Calculated properties

Within revPBE0, TlPt2Hf2Sb in I-42d is found to have a theoretical smallest direct gap of 1.697 eV.
Pb2SeTe in R3m was studied in HISS, where its theoretical smallest direct gap equals 1.785 eV. Measurements on PbSe0.5Te0.5 (alloy, Fm-3m) find a band gap of 0.3 eV (300 K, optical gap).
Within PBEsol, Al4InSbAs4 in R3m is found to have a theoretical smallest direct gap of 0.544 eV.
rutile GeO2 ((110) in-plane biaxial strain of -0.75%) was studied in HSE06, where its theoretical smallest direct gap equals 3.947 eV. As measured, unstrained GeO2 (rutile, P42/mnm) has a band gap of 4.68 eV (10 K, optical absorption).